DFT results

| compound | symmetry | system | method | remark | result | observed |
|---|---|---|---|---|---|---|
| TiNb7Al4C4 | P3m1 | - | HISS | - | density of states within about 0.4 eV of the Fermi level 0.293 states/eV per atom | - |
| molybdenum gallium carbide (Mo2Ga2C) | P6_3/mmc, hexagonal | substitutional silicon on the gallium site, 1 out of 16 | r²SCAN+SOC | - | density of states within about 0.4 eV of the Fermi level 0.382 states/eV per atom | - |
| barium nickel osmium oxide (Ba2NiOsO6) | Fm-3m, cubic | - | vdW-DF-cx | - | density of states within about 0.4 eV of the Fermi level 0.563 states/eV per atom; spin polarisation near the Fermi level 24.66 %; largest spin moment on one atom 1.547 μB | ordered moment 2.13 μB (for Ni, 5 K, neutron powder diffraction in 45 kOe) |
| strontium platinum silicide (SrPt3Si2) | P6_3/mmc, hexagonal | neutral oxygen at an interstitial site, calculated in a cell of 36 atoms | MS-PBEl | doubtful | density of states within about 0.4 eV of the Fermi level 0.408 states/eV per atom | - |
| Na6CdGe2 | C2/m | - | SG4 | - | density of states within about 0.4 eV of the Fermi level 0.196 states/eV per atom | - |
| Ta-V-Sn compound Ta2V3Sn | P6_3/mmc, hexagonal | - | r²SCAN+SOC | - | density of states within about 0.4 eV of the Fermi level 1.080 states/eV per atom | - |
| NbV4B6 | Cmmm | - | r2SCAN | - | density of states within about 0.4 eV of the Fermi level 0.337 states/eV per atom | - |
| tetragonal SrCuO2 | - | - | SCAN+rVV10 | - | density of states within about 0.4 eV of the Fermi level 0.179 states/eV per atom | - |